MACE-MPA-0 (machine-learned potential) gives MgZnHg2SeTe3 in Pmm2, orthorhombic a shear modulus (Hill average) of 14.95 GPa, a Young's modulus (Hill average) of 39.55 GPa, a highest zone-centre vibration of the computed cell of 245.7 cm⁻¹, an energy of mixing from MgZn3SeTe3 and MgHg3SeTe3 in the Pmm2 structure of 8.227 meV/atom, a Poisson's ratio (Hill average) of 0.323 and a longitudinal speed of sound in a polycrystal of 3.084 km/s.

GGA-PBEsol gives a Sn atom occupying a Pb lattice site (site 2 of 6) in Pb6SSe3Te2 in Pmm2, orthorhombic (1 out of 12) a calculated gap between filled and empty levels of 0.086 eV.

PBEsol+DMFT predicts that La3RhAl3Sn2(10-10) in P-62m, hexagonal (film 6.4 angstroms in thickness) has a largest lasting moment of a d shell in the paramagnet of 0.038 μB, a largest instantaneous moment of a d shell of 1.198 μB and a mass enhancement of the quasiparticles of 1.007.

HISS predicts that Fe5Ir(100) in Cmmm, orthorhombic (film 4.0 angstroms in thickness) has a calculated band gap of 0.00 eV.

GGA-PBEsol predicts that the (11-20) surface of LaRuCo2 in R3m (4.1 Å film) has a surface energy of 1.91 J/m².

HSE gives a neutral In vacancy (5-fold site) in BaMgIn3 in I4mm, tetragonal (relative to the pure elements, supercell of 25 atoms) (remark: doubtful: it includes the strain energy of another functional's geometry) a defect formation energy of 1.49 eV.

r²SCAN+SOC predicts that Sc2Ir3Ga(10-10) in P-3m1, trigonal (film 3.8 angstroms in thickness) (remark: doubtful: it includes the strain energy of another functional's geometry) has a surface energy of 2.14 J/m².

r²SCAN+SOC predicts that a neutral Pt antisite on the Sb site (site 2 of 3) in Sr2PtNi3Sb4 in P-4m2, tetragonal (30-atom supercell) has a density of states within about 0.4 eV of the Fermi level of 0.581 states/eV per atom.

GGA-PBEsol gives MnPbTeO6(11-20) in P312, trigonal (film 7.7 angstroms in thickness) (remark: not the ground state) an electron affinity of 5.60 eV.

PBEsol+D3(BJ) predicts that a 2D sheet of BSe in R3m, rhombohedral (layer count 1) has an electron affinity of 2.57 eV.

PBEsol+DMFT gives Zr2VTe4(001) in C2/m, monoclinic (film 12.1 angstroms in thickness) a largest lasting moment of a d shell in the paramagnet of 2.557 μB and a largest instantaneous moment of a d shell of 2.892 μB.

HSE predicts that Nb substituting for Te in K2TeS3 in P21/c (1 in 4) (remark: doubtful: the run may have ended in a false, metastable or unconverged electronic or spin state) has a calculated widest gap near the Fermi level of 1.416 eV, a calculated gap between filled and empty levels of 0.000 eV, a net spin moment of the cell of 0.000 μB and a largest spin moment on one atom of 0.000 μB.

As measured, PbTa2V2O11 (Cm) has a band gap of 2.24 eV (powder, UV-vis diffuse reflectance). DD-RSH-CAM predicts that PbTa2V2O11 in R-3m has a calculated band gap of 5.22 eV.

r²SCAN gives Sr2Mn4SiGe3 in Amm2, orthorhombic a mean distance from Si to its 4 nearest neighbours of 2.538 Å.

DFT-LDA predicts that Cu substituting for Al (site 1 of 2) in D022 TiAl3 in I4/mmm (1 in 27) (remark: doubtful: it includes the strain energy of another functional's geometry) has a substitution energy of 1.14 eV.

r²SCAN gives Mg4Rh2PtAu in R-3m, rhombohedral an energy of formation of -0.66 eV per atom.